Simulation summary

HSE06 gives Cu₂AuTaSe₄ (P4̄2m) a theoretical minimum direct band gap of 2.57 eV.
HSE06 gives Ca₂CdAs₂ (Cmc2₁) a theoretical minimum direct band gap of 1.55 eV, a crystallographic density Dx of 4.43 g/cm3 and an E_hull (compound itself excluded from the hull) of -55 meV per atom. When Ca2CdAs2 (Cmc21) is measured, the band gap is 1.0 eV (UV/vis absorption).
HSE06 predicts that PbGa2GeS6 (P1) has a theoretical minimum direct band gap of 3.64 eV. Experimentally, PbGa2GeS6 (Fdd2) has a band gap of 2.37 eV.
HSE06 gives Cs2TiAs2O6 (R-3m) a theoretical minimum direct band gap of 3.33 eV and a crystallographic density Dx of 4.73 g/cm3.
r2SCAN+rVV10 predicts that NaPa3O8 (Pm) has a theoretical minimum direct band gap of 2.96 eV.
r2SCAN+rVV10 gives PbPtF₈ (R3̄) (no spin) a theoretical minimum direct band gap of 1.68 eV.
HSE06 gives Cu2ZrTeI4 (I4/m) a theoretical minimum direct band gap of 1.10 eV.
r2SCAN predicts that OsSiTe (Pmn2₁) has a theoretical minimum direct band gap of 0.98 eV.
HSE06+D3 gives RbMg₂InCl₆ (P2₁/m) a theoretical minimum direct band gap of 4.44 eV, a crystallographic density Dx of 3.19 g/cm3 and an E_hull (compound itself excluded from the hull) of 24 meV per atom.
HSE06 gives magnesium hydride (Pa3̄) a theoretical minimum direct band gap of 4.33 eV.
HSE06 gives ordered LiBeAs₀.₅P₀.₅ (P4/nmm) a theoretical minimum direct band gap of 1.57 eV.
HSE06 gives KSr2IO6 (R-3) a theoretical minimum direct band gap of 5.23 eV and a theoretical E_gap with SO coupling of 4.85 eV.